Simulation summary

Compound  Symmetry  expt.  Theory  Shear modulus [GPa]  Young's modulus [GPa]
KCo2Sb2  I4/mmm  -  r²SCAN  17  43
MgRh3Zn2  P-3m1  -  PBEsol  76  199
monoclinic MoTe2  -  -  r2SCAN+rVV10  18  46
SrAlSn  P3m1  -  r²SCAN  30  73
TaVN  P4/nmm  -  r²SCAN  162  411
BeW6O12  R-3  -  r²SCAN  90  225
ZnIn2GeN4  Pmn2_1  -  r2SCAN+rVV10  72  188
Na4B5C5  C2/m  -  r²SCAN  76  191
Sn3Te2Se  Pnma  -  r2SCAN+rVV10  16  39
tetragonal CrB  I41/amd  -  PBEsol  245  586
Mg3Sb2Se6  C2/m  -  r²SCAN  27  66
HfTi3N4  Pm-3m  -  r²SCAN  190  468
BeAu2SiS4  I222  -  r²SCAN  17  42
Li3Au2Sn2  P-4m2  -  r²SCAN  24  63
NaLiV2Mo2O12  P-1  -  r2SCAN+rVV10  41  103
Fe2SiO4  Pnma  shear modulus = 50.7 GPa (fayalite (olivine), single crystal, 298 K, isotropic average), Young's modulus = 141 GPa (296 K, from the bulk modulus and Poisson's ratio measured by Chung)  r2SCAN+U  46  124
Fe8Co7Pd  Pm-3m  -  r²SCAN  98  251
Y5V2O12  P-1  -  r2SCAN+U  78  200
MgAl2Te4  P-42m  -  r2SCAN+rVV10  17  45
RuRh3In4  P4/mmm  -  r2SCAN+rVV10  84  219
YAg2Zn2(AsO4)3  I4_1/acd  -  r²SCAN  44  117
Cs5InPb8  R-3m  -  r2SCAN+rVV10  6  16
ScSiTe  P-3m1  -  r2SCAN+D4  18  46
Ge4S5  P-3m1  -  PBEsol  20  51